trigonal TiMo2VS8 [P3m1, no. 156], Se-on-S substitution (Se_S) (site 2 of 8), 1 in 24 by r2SCAN+D3(BJ) → electronic DOS in a window of about ±0.4 eV centered on the Fermi energy 0.193 states/eV per atom, spin polarization ratio near the Fermi energy -20.77 %, total magnetic moment per cell 2.898 μ_B, largest on-site spin moment 0.988 μ_B
tetragonal ZrPt8 [I4/mmm, no. 139] by vdW-DF3-opt1 → electronic DOS in a window of about ±0.2 eV centered on the Fermi energy 0.930 states/eV per atom
(100) orthorhombic Cu2SiSe3 surface [Cmc2_1, no. 36], 5.7 Å film by DFT-PBEsol → valence band maximum below the vacuum level 4.91 eV
Ba4Mg5Y [P4/mmm], (110) surface, 5.8 Å film by hybrid DFT (HSE06) → vacuum work function 2.50 eV
triclinic La6As2P3S [P-1, no. 2], Se-on-P substitution (Se_P) (site 2 of 2), 1 in 9 by DFT-PBEsol → electronic DOS in a window of about ±0.4 eV centered on the Fermi energy 0.254 states/eV per atom
trigonal ordered Hf0.75Zr0.25Se0.75Te1.25 [P3m1, no. 156], neutral Se vacancy (V_Se) (site 1 of 3), 48-atom cell by rVV10 → electronic DOS in a window of about ±0.4 eV centered on the Fermi energy 0.327 states/eV per atom
monoclinic Bi3Sb3Te8 [C2/m, no. 12] by DFT (r2SCAN) → mean atomic volume 34.8 Å³ per atom
Pb2Cd2S3Te [Cm] by DFT (r2SCAN) → hole conductivity effective mass (directional harmonic mean) 0.506 m₀
monoclinic In7As5Sb2 [C2/m, no. 12], Se-on-Sb substitution (Se_Sb), 1 in 4 by r2SCAN-L → electronic DOS in a window of about ±0.4 eV centered on the Fermi energy 0.459 states/eV per atom
(11-20) trigonal AgAuPdSn surface [P3m1, no. 156], 6.2 Å film by hybrid DFT (HSE06) (remark: doubtful: it includes the strain energy of another functional's geometry) → surface energy 0.69 J/m2
(101) tetragonal CaTaIr surface [P4/nmm, no. 129], 3.7 Å film by vdW-DF-C09 → vacuum work function 3.11 eV
tetragonal Cr2InS4 [I4_1/amd, no. 141] by r2SCAN+rVV10 → electronic DOS in a window of about ±0.4 eV centered on the Fermi energy 0.366 states/eV per atom, spin polarization ratio near the Fermi energy 73.63 %, largest on-site spin moment 3.213 μ_B
HfTaAl4 [F-43m], Zr substituting for Hf, 1 in 4 by WC → electronic DOS in a window of about ±0.4 eV centered on the Fermi energy 0.461 states/eV per atom
tetragonal ordered Hf0.6Zr0.4C [I4/mmm, no. 139], neutral H in an interstitial position (H_i), 50-atom cell by SG4 → electronic DOS in a window of about ±0.4 eV centered on the Fermi energy 0.154 states/eV per atom
InSb, (110) film, about 8 Å thick, with N for the outermost Sb by SCAN+rVV10 → electronic DOS in a window of about ±0.2 eV centered on the Fermi energy 0.795 states/eV per atom
monoclinic Ba2Zn2PAsO [Cm, no. 8] by DFT-PBEsol → mean atomic volume 21.5 Å³ per atom
(11-20) trigonal W2RuNi2Si4 surface [P3m1, no. 156], 3.9 Å film by r2SCAN+rVV10 → surface energy 2.13 J/m2
Cu4Rh2TiAl5 [I4/mmm] by DFT (r2SCAN) → calculated electronic band gap 0.00 eV
tetragonal Ni4Al [I4/m, no. 87] by EAM (force field) → K0 172 GPa
melilite-type Ba2MgSi2O7 by DFT (r2SCAN) → mean atomic volume 15.2 Å³ per atom
orthorhombic CsAlCl4 [Pnma, no. 62] by DFT-PBEsol → mean atomic volume 32.1 Å³ per atom; vs expt.: volume = 32.35 Å³/atom (diffraction)
MnPd4 [I4/m], (110) surface, 4.3 Å film by r2SCAN+SOC (remark: not the ground state) → electronic DOS in a window of about ±0.2 eV centered on the Fermi energy 1.078 states/eV per atom, largest on-site spin moment 4.227 μ_B, maximum absolute site-resolved orbital moment m_orb 0.015 μ_B
tetragonal Sc8BiSb5 [I-4, no. 82], Pb-on-Sb substitution (Pb_Sb) (site 1 of 2), 1 in 10 by WC → electronic DOS in a window of about ±0.4 eV centered on the Fermi energy 0.971 states/eV per atom
orthorhombic ordered CrSeCl0.5I0.5 [Pmm2, no. 25], 2D sheet, 2 layers by HSEsol → calculated electronic band gap 0.41 eV